1. LaMoO6SrTi [Pc]: r²SCAN largest atomic magnetic moment 1.40 Bohr magnetons, magnetization 0.00 T, energy change from FM to the most stable non-FM ordering -88 meV per magnetic atom
2. B2CMn2Zr [Cmmm]: GGA-PBE calculated bandgap energy 0.00 eV
3. Co19La5 [R-3m]: r²SCAN largest atomic magnetic moment 1.87 Bohr magnetons, magnetization 0.86 T, magnitude of the spin polarisation P at the Fermi energy 69 %, energy change from FM to the most stable non-FM ordering 31 meV per magnetic atom; vs observed: Co19La5 (phase not stated): saturation magnetisation 0.625 T
4. As2Ba2Be [Pnnm]: HSE calculated smallest direct gap 1.36 eV
5. Bi3CuPr5 [P63/mcm]: r²SCAN shear elastic modulus 24 GPa, tensile modulus 63 GPa
6. AgLuS2 [I41md]: r²SCAN+rVV10 net magnetization 0.00 μ_B/atom
7. FeF2 [Pbca]: GGA-PBE atomic volume 11.6 Å3/atom; vs observed: FeF2 (P42/mnm): volume 12.17 Å³/atom (diffraction)
8. Li3CuFe4O12 [Immm]: r²SCAN volumetric mass density 4.67 g cm⁻³, signed distance to the hull of all other phases (positive above) 87 meV/atom, crystal binding energy relative to isolated atoms 4.45 eV atom⁻¹, N(EF) 0.16 per eV per atom
9. N2NiW [P63/mmc]: r²SCAN+rVV10 formation energy from the elements -0.39 eV atom⁻¹
10. cotunnite (PbCl2) [Pnma]: DD-RSH-CAM with spin-orbit coupling calculated bandgap energy 4.93 eV; vs observed: band gap 4.86 eV (orthorhombic, 5 K, from n=1 and n=2 excitons, assumed hydrogenic, exciton series)
11. Co2O3 [Immm], NM calculation: r²SCAN+U calculated bandgap energy 0.71 eV; vs observed: Co2O3 (phase not stated): band gap 1.8 eV (approximate value)
12. Rb2PbCrBr6 [P-1]: r²SCAN+rVV10 atomic volume 32.2 Å3/atom
13. Cd4GdLi4 [I4/mmm]: r²SCAN bulk modulus B 33 GPa
14. AgS2Y [I41md]: r²SCAN volumetric mass density 4.93 g cm⁻³, signed distance to the hull of all other phases (positive above) 21 meV/atom, crystal binding energy relative to isolated atoms 4.77 eV atom⁻¹
15. AlEu2NO3 [I4mm]: r²SCAN largest atomic magnetic moment 6.13 Bohr magnetons, magnetization 1.67 T, magnitude of the spin polarisation P at the Fermi energy 100 %, energy change from FM to the most stable non-FM ordering 7 meV per magnetic atom
16. CGaMn2 MAX phase: r²SCAN formation energy from the elements -0.17 eV atom⁻¹